crystal & space group & system & functional & result & experimental value \\
\hline
KGeAs & R3m & - & HSE06+D3 & computed bandgap energy 1.17 eV & - \\
MgK$_{2}$GeSe$_{4}$ & I$\bar{4}$2m, no. 121 & - & r2SCAN+rVV10 & net spin moment 0.00 μ_B/atom & - \\
CdAg & Pnma, no. 62 & - & r²SCAN & V/N 18.7 Å^3/atom & CdAg (Pm-3m): volume 18.46 Å³/atom (diffraction) \\
PbTeF6 & Fdd2 & - & r²SCAN & computed bandgap energy 5.56 eV & - \\
Ga$_{2}$RhY & Cmcm, no. 63 & - & r2SCAN+rVV10 & mass density 7.70 g/cm^3; formation energy ΔE$_{cp}$ relative to the most competing phases 20 meV per atom; cohesive energy per atom 4.91 eV/atom; electronic DOS g(E$_{F}$) 0.64 per eV per atom & - \\
ThOSe & P4/nmm, no. 129 & - & r2SCAN+rVV10 & V/N 19.0 Å^3/atom & volume 18.88 Å³/atom (100 K, diffraction) \\
CsPt4Si4 & I422 & - & r²SCAN & integrated solar absorptance A$_{sol}$ of an optically flat surface 61 %; quasi-static Q$_{LSPR}$ (−ε$_{1}$/ε$_{2}$) at 633 nm 0.00; reflectance (633 nm) 40 %; light transmittance τ$_{v}$ of a layer of thickness 10 nm under daylight illumination 31 % & - \\
SeOCl$_{2}$ & Pnma, no. 62 & - & r2SCAN+D4 & mass density 2.88 g/cm^3; formation energy ΔE$_{cp}$ relative to the most competing phases 13 meV per atom & - \\
YPd2Be3 & P6/mmm & - & GGA-PBEsol & mass density 6.57 g/cm^3; electronic DOS g(E$_{F}$) 0.50 per eV per atom & - \\
InSc$_{2}$Au$_{3}$O$_{6}$ & P6$_{3}$/mcm, no. 193 & - & r2SCAN+rVV10 & V/N 14.0 Å^3/atom & - \\
Au$_{2}$Ca & Imma, no. 74 & - & r²SCAN & spectral width of the hyperbolic region 0.00 eV; chroma 7; color coordinate L* 79; CIELAB red–green component -7; b* color value (+ yellow, − blue) 1; minimum ħω_p over polarizations 4.57 eV & - \\
Pt2Sc2O7 & Fd-3m & temperature: 300, grain: 20 & Boltzmann equation in r2SCAN & average κ$_{L}$ at 300 K (BTE, r2SCAN) 15.02 W/mK; lowest directional κ$_{L}$ at 300 K (r2SCAN, phonon BTE) 15.02 W/mK; κ$_{L}$,max/κ$_{L}$,min at 300 K (r2SCAN, BTE) 1.00; mean ratio of phonon line width to phonon frequency at 300 K (DFT-BTE, r2SCAN) 2.0 %; wave-like tunneling fraction of the lattice thermal conductivity at 300 K from the Boltzmann transport equation with r2SCAN 4 %; κ$_{L}$ (r2SCAN, T = 300 K, grain size 20 nm) 3.6 W/mK & - \\
Al$_{3}$Ga$_{2}$Pt$_{3}$Si & Imm2, no. 44 & - & r²SCAN & minimum ħω_p over polarizations 6.47 eV; integrated solar absorptance A$_{sol}$ of an optically flat surface 21 %; quasi-static Q$_{LSPR}$ (−ε$_{1}$/ε$_{2}$) at 532 nm 2.44; reflectance (532 nm) 78 %; light transmittance τ$_{v}$ of a layer of thickness 10 nm under daylight illumination 60 %; absolute reflectance anisotropy between polarizations at 532 nm 3 points & - \\
Fe$_{2}$BaSe$_{4}$ & I4/m, no. 87 & - & r²SCAN & electron band mass 2.35 m_0 & - \\
RuPrBN & P4/nmm, no. 129 & - & r²SCAN & heat of formation -1.00 eV/atom & - \\
SnCs$_{2}$Br$_{2}$Cl$_{2}$ & I4/mmm, no. 139 & - & HSE & computed bandgap energy 2.00 eV & - \\